Simulation summary

1. CuBiOTe (space group #129): HSEsol+SOC calculated band gap 0.24 eV [measured: band gap 0.4 eV (optical measurement)]
2. BeZn$_{2}$Ge$_{3}$As$_{6}$ (space group #5): GGA-PBEsol calculated band gap 0.00 eV
3. Zr$_{2}$Pt$_{2}$SnSi (space group #160): GGA-PBEsol calculated band gap 1.10 eV
4. InAl7N5AsP2 (space group Pm): HSEsol calculated band gap 0.36 eV
5. BaIrPdO$_{6}$ (space group #149), (0001)-plane biaxial strain: -2.4%: LAK calculated band gap 0.69 eV
6. YInSe$_{2}$ (space group #166): HSE06 calculated band gap 0.98 eV
7. Ag$_{2}$MgGeTe$_{4}$ (space group #82): LDA (remark: doubtful: the gap is so narrow that the bands may be crossed or inverted) calculated band gap 0.11 eV
8. CsRbK$_{2}$Cd$_{4}$As$_{4}$ (space group #12), +1.2% [001] uniaxial strain: GGA-PBEsol calculated band gap 0.00 eV
9. Fr$_{3}$CsPt$_{2}$H$_{4}$ (space group #38), (100)-plane biaxial strain: -1.5%: r²SCAN calculated band gap 1.65 eV
10. Ba$_{4}$Pd$_{4}$Te$_{3}$Se (space group #44), biaxially strained by +3% in the (010) plane, cell otherwise fixed: BEEF-vdW calculated band gap 0.00 eV
11. Hf$_{2}$Mn$_{3}$Ir (space group #166): optPBE-vdW (remark: not the ground state) calculated band gap 0.00 eV
12. Hf$_{2}$Ta$_{2}$Al$_{3}$ (space group #191): SCAN calculated band gap 0.00 eV
13. B20 PtAl (space group P213): TPSS calculated band gap 0.00 eV [measured: band gap 0 eV (a metal, no gap)]
14. cesium magnesium triiodide (CsMgI$_{3}$) (space group #194): B3LYP calculated band gap 4.75 eV [measured: band gap 4.8 eV (CsNiCl3 type, approximate value)]
15. TaRuNiAl (space group #216): r²SCAN calculated band gap 0.00 eV
16. ordered MnS$_{0.4}$Te$_{0.6}$ (space group #160): PBEsol+DMFT (remark: not the ground state) calculated band gap 0.63 eV